Compound; Symmetry; Case; Theory; Remark; Result; measured
Ta2TiC3; P-3m1; -; GGA-PBE; doubtful: it includes the strain energy of another functional's geometry; ΔHf -0.76 eV per atom; -
Ti9Se2; Pbam, orthorhombic; (010) facet, d_slab = 7.7 Å; DFT-LDA; doubtful: it includes the strain energy of another functional's geometry; surface energy γ 1.67 J m-2; -
TiNiSi; P4/nmm, tetragonal; (100) facet, d_slab = 7.2 Å; GGA-PBE; -; WF 4.25 eV; -
NbP; P-6m2; (11-20) surface, 4.9 Å film; DFT-LDA; -; calculated bandgap energy 0.00 eV; bulk NbP (I41md): band gap = 0 eV (a metal, no gap)
VReSi4; -; (100) slab, approximately 8 Å in thickness, {001}-oriented in the parent tetragonal frame, germanium in place of the outermost silicon; GGA-PBEsol; -; "average nearest-neighbor distance ⟨dNN⟩ 2.557 Å; vertical distance between the top and bottom atoms 6.705 Å; minimum distance d_min from a substitution site to any atom in the rest of the slab 2.655 Å"; -
Sc2AlGaO6; R3, rhombohedral; -; GGA-PBEsol; -; ScAlO3–ScGaO3 mixing energy (R32 endmembers as reference) -2.314 meV per atom; -
CoAgCu; I4mm, tetragonal; (110) facet, d_slab = 5.5 Å; DFT-LDA; -; "average nearest-neighbor distance ⟨dNN⟩ 2.454 Å; film thickness t from the outermost nuclear positions 4.036 Å; separation of the closest pair of atoms 2.328 Å"; -
TiNbGe2; Cmmm; -; PET-OMAD-S (machine-learned potential); without LO-TO splitting; ω_max(Γ) 295 cm-1; -